- BaW4N5(112) surface (P4/mmm): r2SCAN+rVV10 surface energy 1.78 J/m²
- AgIn3P2Te2 (P-4m2): HSE06 with spin-orbit coupling where it matters, at 300 K density-of-states mass of the holes in HSE06 0.30 mₑ
- Ir7PtBe2Ga6 (P4mm): r2SCAN density 15.57 g/cm³, cohesive energy 5.51 eV/atom, states at Fermi level 0.185 per eV per atom
- NaHf2TaN4 (R-3m): r2SCAN formation energy -1.48 eV per atom
- K2HgGeSe4 (I-42m): HSE06 computed band gap 2.37 eV
- Mg3Ta3N7 (R3): HSE06 formation energy -1.11 eV per atom
- Ge2Se3 (R-3m): r2SCAN+rVV10 shear modulus 13 GPa, Young's modulus 35 GPa [lab value: Ge2Se3 (amorphous): shear modulus = 8.86 GPa (glass, listed for glass transition range)]
- beta-Ag3VO4: r2SCAN+rVV10 volume 14.9 Å³ per atom [lab value: Ag3VO4 (C2/c): volume = 14.58 Å³/atom (100 K, diffraction)]
- CaMg7Si8As16 (P1): HSE06 computed band gap with spin-orbit coupling 2.03 eV
- ordered Mg0.5Hg0.5SiP2 (I-4): r2SCAN+rVV10 bulk modulus 84 GPa
- LuNb3O6 (P6_322), neutral niobium vacancy, at the Nb-rich extreme: r2SCAN formation energy 3.82 eV
- ordered Rb3.5Li0.5Hf11Te24 (P1): r2SCAN+rVV10 density 6.71 g/cm³, energy above competing phases 41 meV/atom, cohesive energy 4.52 eV/atom, states at Fermi level 0.00 per eV per atom
- Mg4Cd10SnTe16 (Cm), silver in an interstitial position: r2SCAN+rVV10 volume that one added Ag atom takes up 36.4 Å³
- Li5Zn2GaN4 (I-4): r2SCAN bulk modulus 118 GPa
- Sr5BiCuTi5O18 (P3): r2SCAN shear modulus 79 GPa, Young's modulus 201 GPa
- CoGa3 (P4_2/mnm): r2SCAN+rVV10 formation energy -0.20 eV per atom [lab value: formation enthalpy = -118 kJ/mol (give or take 0.023, by high-temperature direct synthesis calorimetry)]